Computed values

PBE+D3(BJ) run on Sc2F3Br3 (R3), sheet, 3 monolayers (remark: doubtful) finished: electron affinity (EA) = 3.18 eV
PBE+D3 run on rock-salt CsCl (001), 6.9 Å thick film finished: surface formation energy = 0.21 J m-2
DFT-LDA run on rutile GeO2 (P42/mnm), (100) surface, 6.7 Å film finished: IP = 8.57 eV
GGA-PBEsol run on VGe2Sb (R3m) finished: volume = 19.1 A^3/atom
GGA-PBE run on Z-phase NbCrN, substitutional Ti on the Cr site, 1/8 substitution finished: a-axis length = 3.038 Å, c-axis length = 7.400 Å, mean distance between the dopant and the closest atom = 2.125 Å, relative change in volume per atom = 1.349 %
GGA-PBEsol run on MgZn2Te3 (P3m1), substitutional As on the Te site (next to 4 Zn), 1/12 substitution finished: substitution energy E_sub = 1.33 eV
r2SCAN meta-GGA run on Hf2CoNi2PtSi4 (Cm) (remark: doubtful: it includes the strain energy of another functional's geometry) finished: E_form = -0.76 eV atom⁻¹
HSE06@PBE run on WSSe, sheet (remark: doubtful) finished: electron affinity (EA) = 3.75 eV
HSE06 hybrid DFT run on InScAl2O6 (010) (P2_1/c), 7.7 Å thick film finished: electron affinity (EA) = 3.40 eV
RPBE+D3 run on In2AlAs3 (100) (I-4m2), 6.4 Å thick film finished: electron affinity (EA) = 4.53 eV
DFT-LDA run on AuCuSb (010) (Pmm2), 14.7 Å thick film finished: near-Fermi-level density of states (DOS, window half-width ≈ 0.2 eV) = 0.355 states/eV per atom
DFT-LDA run on BN (Fmm2), sheet, 4 layers (remark: doubtful: this method may have relaxed the cell to another structure than the given one) finished: reciprocal of the direction-averaged inverse hole effective mass = 1.109 m_e
GGA-PBE run on MgCd2Zn3O6 (Pm) finished: mass per unit volume = 6.397 g/cc, average nearest-neighbor distance = 2.087 Å, a-axis length = 5.529 Å, b = 3.183 Å, c-axis length = 7.988 Å, ∠(a, c) of the conventional cell = 91.75 deg
r2SCAN meta-GGA run on antifluorite Mg2Sn (Fm-3m), (110) surface, 14.3 Å film finished: electron affinity (EA) = 3.46 eV
DFT-LDA run on WTe2 (Pmn2_1), sheet, 2 monolayers (remark: doubtful: the result may have an error that comes from the set-up or the analysis) finished: work function Φ = 4.66 eV; vs lab value: WTe2 (Pmn21): work function 4.9 eV ((001) face, laser ARPES)
HSE06@PBE run on AlOCl (Pmmn), sheet, 1 layer thick finished: IP = 8.86 eV
BLYP run on rhombohedral Bi (10-11), 7.5 Å thick film finished: work function Φ = 4.10 eV; vs lab value: Bi (A7, R-3m): work function 4.36 eV (photoelectric)
r2SCAN meta-GGA run on Hf4ZrN5 (C2/m), neutral Hf vacancy (site 1 of 2), supercell size: 30 atoms finished: average nearest-neighbor outward relaxation at the defect site = 0.114 Å, largest displacement magnitude among host-lattice atoms = 0.135 Å
GGA-PBEsol run on Re2SiGe (P2_1) finished: a-axis length = 4.824 Å, b = 4.824 Å, c-axis length = 4.831 Å, mass per unit volume = 13.98 g/cc, average nearest-neighbor distance = 2.425 Å, ∠(a, c) of the conventional cell = 90.83 deg
AM05 run on BiSbTe3, sheet (remark: doubtful: it includes the strain energy of another functional's geometry) finished: alloy formation energy referenced to the corresponding Sb2Te3 and Bi2Te3 sheets = 2.423 meV per atom
GGA-PBE run on θ-Al2O3 (001), 22.0 Å thick film finished: surface formation energy = 1.45 J m-2; vs lab value: Al2O3 (phase not stated): mean surface energy 0.905 J/m² (polycrystal)
CHGNet 0.3.0+D3(BJ) (machine-learned potential) run on CdI2-type SnSe2, sheet, 4 monolayers finished: cleavage energy E_cl = 0.41 J m-2
r2SCAN+D3(BJ) run on Zn5S3Se2 (100) (C2), 17.3 Å thick film finished: electron affinity (EA) = 4.15 eV
PBE0@PBE run on Li3GaAl2O6 (100) (C2/m), 8.7 Å thick film finished: calculated E_g (direct) = 4.884 eV
r2SCAN meta-GGA run on Sr2HfZrO6 (I4/m) (remark: doubtful: it includes the strain energy of another functional's geometry) finished: E_form = -3.61 eV atom⁻¹
GGA-PBEsol run on FeNi2Zn (110) (Pmmm), 8.1 Å thick film finished: average nearest-neighbor distance = 2.412 Å, film thickness (nucleus to nucleus) = 6.539 Å, closest atom–atom distance = 2.382 Å
GGA-PBE run on NbVO5 (P2/m) finished: average electron effective mass = 1.19 m_e
GGA-PBE run on TaRuN (P4/nmm), (100) surface, 4.5 Å film finished: near-Fermi-level density of states (DOS, window half-width ≈ 0.2 eV) = 0.870 states/eV per atom
GGA-PBE run on CoCuSi2, (010) film, thickness ≈ 12 Å, indices referred to the ordered cell, Au substituted for the outermost Cu finished: near-Fermi-level density of states (DOS, window half-width ≈ 0.2 eV) = 0.525 states/eV per atom
LDA (VWN) run on TiNbSi2 (Immm) finished: calculated band-gap energy = 0.00 eV
r2SCAN meta-GGA run on Ga4AlAs5 (R3m), neutral Al-on-Ga antisite (site 3 of 4), 40-atom cell, from the pure elements (remark: doubtful) finished: formation enthalpy = -0.33 eV
GGA-PBE run on ZrHfSe4 (100) (I-4m2), 10.5 Å thick film (remark: doubtful: it includes the strain energy of another functional's geometry) finished: surface formation energy = 0.16 J m-2